Calculated properties

Within MACE-MPA-0 (machine-learned potential), Br₂F₂K₂Ni (C2/m, No. 12) is found to have a bulk modulus K of 20 GPa.

Within LDA (VWN), CdPtW (P4/nmm, No. 129) ((001) plane strained biaxially by +3%) is found to have a DOS within ~0.2 eV of E_F of 0.563 states/eV per atom.

Within DFT (PBEsol), F₆InK₂Na (I4/m, No. 87) (at the lattice parameters of Rb₂NaInF₆) is found to have a lowest ω_opt(Γ) (< 0 if imaginary) of -48.47 cm⁻¹.

Ag₂In₂Se₃Te (C2, No. 5) was studied in DFT (PBEsol), where its Voigt–Reuss–Hill shear modulus equals 14.30 GPa, its Hill-averaged Young's modulus equals 39.23 GPa, its highest Gamma-point phonon wavenumber of the calculated cell equals 200.0 cm⁻¹, its AgInTe₂–AgInSe₂ mixing energy (I4̄2d endmembers as reference) equals 6.301 meV per atom, its ν_VRH equals 0.372 and its longitudinal wave velocity of the polycrystalline aggregate equals 3.455 km s⁻¹.

Within PET-OMat-S (machine-learned potential), Ca₃EuSn₈ (P3̄m1, No. 164) is found to have a formation enthalpy of -0.44 eV per atom.

Within MACE-MPA-0 (machine-learned potential), Ni₄O₈Sr (R3̄m, No. 166) (remark: without LO-TO splitting) is found to have a highest phonon wavenumber at q = 0 (without LO–TO splitting) of 578 cm⁻¹.

Al₃MnOs₂ (Cmmm, No. 65) (at the lattice parameters of MnFe₂Al₃) was studied in r2SCAN meta-GGA, where its net magnetization equals 0.00 Bohr magnetons per atom.

CaCdCu₄ (F4̄3m, No. 216) was studied in HSE06 hybrid DFT, where its cell volume per atom equals 16.2 Å3/atom.

Within rVV10, CrPd3 (Pm-3m) (on the lattice of CrRh3) is found to have a lowest ω_opt(Γ) (< 0 if imaginary) of 162.2 cm⁻¹.

Within PET-OMAD-S (machine-learned potential), ZrVW4 (F-43m) is found to have a Voigt–Reuss–Hill shear modulus of 84.75 GPa, a Hill-averaged Young's modulus of 225.8 GPa, an elastic constant C11 of 316.0 GPa, an elastic constant C12 of 177.7 GPa, an elastic constant C44 of 97.12 GPa and a ν_VRH of 0.332.

Ca₂CsRbSb₂ (P4mm, No. 99) was studied in PET-OMat-S (machine-learned potential), where its lowest ω_opt(Γ) (< 0 if imaginary) equals 44.10 cm⁻¹.

Br₆MgSn (R3̄, No. 148) ((0001) plane strained biaxially by +1.5%) was studied in r²SCAN+D3(BJ), where its cell volume per atom equals 28.7 Å3/atom.

Within DFT (PBEsol), AgCdSbO4 (I-4) (on the lattice of AgZnSbO4) is found to have a DOS within ~0.2 eV of E_F of 0.341 states/eV per atom.

hafnium(IV) nitride (C2/m, No. 12) was studied in AM05 (remark: doubtful: it includes the strain energy of another functional's geometry), where its ΔE relative to I4̄3d equals -13.12 meV per atom.

Mg2HfTiO6 (R3) (+1.5% uniaxial strain along [0001]) was studied in r2SCAN meta-GGA (remark: without LO-TO splitting), where its highest phonon wavenumber at q = 0 (without LO–TO splitting) equals 769 cm⁻¹.

Ag₂MgPbSe₄ (I4̄2m, No. 121) was studied in MACE-MPA-0 (machine-learned potential), where its Voigt–Reuss–Hill shear modulus equals 8.07 GPa, its Hill-averaged Young's modulus equals 22.74 GPa, its elastic constant C11 equals 47.21 GPa, its elastic constant C12 equals 38.85 GPa, its elastic constant C13 equals 38.50 GPa and its elastic constant C33 equals 49.82 GPa.

Ga₂Se₂Te (Immm, No. 71) was studied in r²SCAN+SOC (remark: doubtful), where its DOS within ~0.2 eV of E_F equals 0.284 states/eV per atom.

ordered Sn₀.₆Si₀.₄ (R3̄m, No. 166) was studied in r2SCAN meta-GGA, where its cell volume per atom equals 28.7 Å3/atom.

Within SCAN, Ca₃SSe₂ (Immm, No. 71) (remark: doubtful: it includes the strain energy of another functional's geometry) is found to have a formation enthalpy of -2.34 eV per atom.

RhPtAl2 (Cmmm) (on the lattice of RhNiAl2) was studied in optPBE-vdW, where its lowest ω_opt(Γ) (< 0 if imaginary) equals 105.8 cm⁻¹.

Within rMS-RPBEl, MoPZr (P6̄2m, No. 189) is found to have a DOS within ~0.2 eV of E_F of 0.412 states/eV per atom.

Within SevenNet-0 (machine-learned potential), Zr4InSiC2 (P-6m2) is found to have a bulk modulus K of 134 GPa.

F₅K₂MoO (I4mm, No. 107) was studied in r2SCAN meta-GGA, where its net magnetization equals 0.11 Bohr magnetons per atom.

CdLaY₂ (P4/mmm, No. 123) (at the lattice parameters of LaY₂In) was studied in WC, where its calculated E_gap equals 0.00 eV.

barium telluride (Pm3̄m, No. 221) ((001) plane strained biaxially by -1%) was studied in HSE06 hybrid DFT, where its calculated smallest direct gap equals 1.667 eV.

BeO (P63/m) was studied in DFT (PBEsol), where its cell volume per atom equals 8.1 Å3/atom. When BeO (P63mc) is measured, the volume is 6.90 Å³/atom (diffraction).

In4AsP3 (Pm-3m) (-1% uniaxial strain along [110]) was studied in HSE06 hybrid DFT (remark: doubtful: the k-mesh, or the interpolation on it, may be too coarse), where its DOS within ~0.2 eV of E_F equals 0.350 states/eV per atom.

Within r²SCAN+D3(BJ), AlCl₅H₂ (P1, No. 1) (remark: doubtful) is found to have a directionally averaged hole effective mass (harmonic mean) of 4.785 m_e.

ordered Mg₀.₅Zn₀.₅O (Cmmm, No. 65) ((001) plane strained biaxially by +0.75%) was studied in r2SCAN meta-GGA, where its longest center-to-vertex distance in the O coordination polyhedron equals 2.013 Å and its out-of-plane strain ε_⊥ for the (001) orientation equals -0.744 %.

AsPS₆Sn₂ (R3, No. 146) was studied in CAM-B3LYP (remark: doubtful: it includes the strain energy of another functional's geometry), where its SnPS₃–SnAsS₃ mixing energy (R3̄ endmembers as reference) equals 0.408 meV per atom.

Within r2SCAN meta-GGA, BaN₂Se₄SrTa₂ (I4mm, No. 107) is found to have a mass per unit volume of 6.878 g/cm^3, a mean nearest-neighbour (NN) spacing of 2.419 Å, a lattice parameter a of 7.296 Å, a unit-cell edge length c of 8.442 Å and a mean distance d_avg of the 2 nearest atoms from the Se site of 2.628 Å.

HfNbO₈SrV (Cm, No. 8) was studied in r2SCAN meta-GGA, where its m_e* equals 1.53 m_e.